Simulation summary

Task: estimate the DFT-HSE06 result for AlAu2Zr (space group Fm-3m).
Answer: average volume per atom 18 Å^3/atom

Task: estimate the mBEEF result for SnThRbCsS4 (space group P2/m).
Answer: average volume per atom 31 Å^3/atom

Q: What does DFT (LDA) give for CaRh2O6 (space group P-31m) (remark: doubtful)?
A: The average volume per atom is 12 Å^3/atom.

Q: What does PET-MAD-S 1.6+D3(BJ) (machine-learned potential) give for NaGaH4 (space group Cmcm)?
A: The average volume per atom is 13 Å^3/atom.
In the lab, it shows a volume of 13.32 Å³/atom (diffraction).

Task: estimate the PET-OMAD-S (machine-learned potential) result for tantalum disilicide (space group Cmcm) (remark: doubtful: it relaxed to a cell whose proportions differ from the given one's by over 8%).
Answer: average volume per atom 15 Å^3/atom
Experiment gives TaSi2 (P6422) a volume of 14.47 Å³/atom (diffraction).

Q: What does rMS-RPBEl give for Sn2AgHf (space group P4/mmm)?
A: The average volume per atom is 21 Å^3/atom.

Q: What does DFT-PBEsol give for InGa4Sb3Te3 (space group Pmm2)?
A: The average volume per atom is 31 Å^3/atom.

Q: What does EAM (force field) give for TaMo3Au2 (space group Amm2) (remark: doubtful: it relaxed to a cell whose proportions differ from the given one's by over 8%)?
A: The average volume per atom is 17 Å^3/atom.

Task: estimate the AM05 result for Ga5InSb6 (space group P31m).
Answer: average volume per atom 30 Å^3/atom

Task: estimate the DFT-HSE06 result for AlAg2NaF6 (space group Fm-3m).
Answer: average volume per atom 13 Å^3/atom

Q: What does TM give for Al3Ta4 (space group P6/mmm)?
A: The average volume per atom is 16 Å^3/atom.

Q: What does DFT-r2SCAN give for Ga4CuAg (space group P4/mmm)?
A: The average volume per atom is 17 Å^3/atom.

Q: What does DFT-PBEsol give for ordered Mg0.2Hg0.8Te (space group I-4m2)?
A: The average volume per atom is 34 Å^3/atom.

Task: estimate the HSEsol result for Al5Rh4Ru (space group P4/mmm).
Answer: average volume per atom 13 Å^3/atom

Q: What does DFT-PBEsol give for MgAg2SnSSe3 (space group Cm)?
A: The average volume per atom is 26 Å^3/atom.

Q: What does DFT-PBEsol give for Ru5TaSi4 (space group P4/mmm) (+0.75% biaxial strain in the (110) plane)?
A: The average volume per atom is 13 Å^3/atom.

Task: estimate the vdW-DF3-opt2 result for NiTaHfSi3 (space group Amm2).
Answer: average volume per atom 15 Å^3/atom

Q: What does HSEsol give for LiLa2RuO6 (space group C2/m) (remark: not the ground state)?
A: The average volume per atom is 12 Å^3/atom.
When LiLa2RuO6 (P21/c) is measured, the volume is 12.20 Å³/atom (diffraction).

Task: estimate the DFT-r2SCAN result for CuTi2SbP2 (space group Pmm2).
Answer: average volume per atom 16 Å^3/atom

Q: What does DFT-HSE06 give for Ni2KSe2 (space group I4/mmm) (at 4 GPa) (remark: doubtful: it relaxed to a cell whose proportions differ from the given one's by over 8%)?
A: The average volume per atom is 19 Å^3/atom.
Measurements on Ni2KSe2 (I4/mmm) at ambient pressure find a volume of 20.49 Å³/atom (300 K, diffraction).

Q: What does MACE-MPA-0 (machine-learned potential) give for copper selenite (space group P2_1/m)?
A: The average volume per atom is 12 Å^3/atom.
As measured, CuSeO3 (P-1) has a volume of 13.20 Å³/atom (diffraction).

Q: What does DFT (LDA) give for ordered PbS0.8Se0.2 (space group R-3m)?
A: The average volume per atom is 25 Å^3/atom.

Q: What does HISS give for Zn2Sn2AsBi2Sb (space group P1)?
A: The average volume per atom is 31 Å^3/atom.

Task: estimate the DFT-PBEsol result for NiFe2Mn (space group I4/mmm) (-1% biaxial strain in the (001) plane) (remark: doubtful).
Answer: average volume per atom 11 Å^3/atom

Task: estimate the DFT-r2SCAN result for Zn3S2Se (space group I-4m2).
Answer: average volume per atom 21 Å^3/atom

Q: What does DFT-r2SCAN give for WTa5CN5 (space group P3m1)?
A: The average volume per atom is 11 Å^3/atom.

Q: What does DFT-PBEsol give for wurtzite BP (space group P63mc)?
A: The average volume per atom is 12 Å^3/atom.
Measurements on BP (F-43m) find a volume of 11.77 Å³/atom (diffraction).

Task: estimate the DFT-r2SCAN result for GaPtGe (space group F-43m).
Answer: average volume per atom 18 Å^3/atom

Q: What does DFT-PBEsol give for KGeAs (space group P6_3mc)?
A: The average volume per atom is 27 Å^3/atom.

Q: What does PET-OMAD-S (machine-learned potential) give for TiAuZnAl (space group Pmmm)?
A: The average volume per atom is 15 Å^3/atom.

Q: What does DFT-PBEsol give for Nb5Ta4 (space group P-3m1)?
A: The average volume per atom is 18 Å^3/atom.

Q: What does DFT-PBEsol give for BiCu2LaO2Te2 (space group P4mm)?
A: The average volume per atom is 19 Å^3/atom.